DFT results

Crystal	Space group	Case	expt.	Theory	Remark	Result
Mg₃FeS₈	R3̄	-4.5% equibiaxial strain in (112̄0), other strain components zero	-	DFT (PBEsol)	-	strain-induced change in total energy 49.62 meV/atom; avg. in-plane stress (+ = tension) -11.48 GPa
VWP₂Cl₂	P6̄m2	in the unit cell of WMoP₂Cl₂	-	DFT (PBEsol)	-	electronic density of states near the Fermi level (within about 0.2 eV) 0.848 states/eV per atom
Na2CrP2O8	Pba2	-	-	r2SCAN meta-GGA	-	maximum spin magnetic moment on a single atom 2.040 Bohr magnetons
WSTe	R3m	+2.25% shear strain between [0001] and [1-100]	-	PBE+D3(BJ)	-	lowest optical-branch frequency at the BZ center (negative for an imaginary mode) 152.1 cm^-1
GaN	P-6m2	-	-	GFN1-xTB (tight binding)	-	total energy per atom referenced to the wurtzite (B4) structure 589.8 meV/atom
Mn₂Sb	P4/nmm	-	saturation moment per atom 0.633 μB	revTPSS	not the ground state	net magnetic moment μ 1.77 μ_B/atom
Fe3PtPdNi	Pmm2	-	-	DFT (PBE)	-	net magnetic moment μ 1.65 μ_B/atom
SnTiSr₂O₆	P4/mmm	-	-	r2SCAN meta-GGA	-	ΔE_f -2.98 eV/atom
ordered MnS₀.₅Se₀.₅	P4mm	-	-	DFT-LDA	-	mean atomic volume 16.5 Å3/atom
KH3F4	R-3c	+4.5% uniaxial strain along [1-100]	unstrained KH3F4 (R-3c): volume 11.86 Å³/atom (diffraction)	DFT-LDA	doubtful: it relaxed to a cell whose proportions differ from the given one's by over 8%	mean atomic volume 10.3 Å3/atom
MgTiInC	P-6m2	-	-	SevenNet-l3i5 (machine-learned potential)	-	mean atomic volume 16.6 Å3/atom
InGaSSe	P-6m2	+2% biaxial strain in the (0001) plane, other dimensions held	-	PBE+D3(BJ)	-	mean distance to the closest neighbouring atom 2.531 angstrom; shortest In–neighbor distance in the first coordination shell 2.629 angstrom; first-shell In bond distance (max.) 2.789 angstrom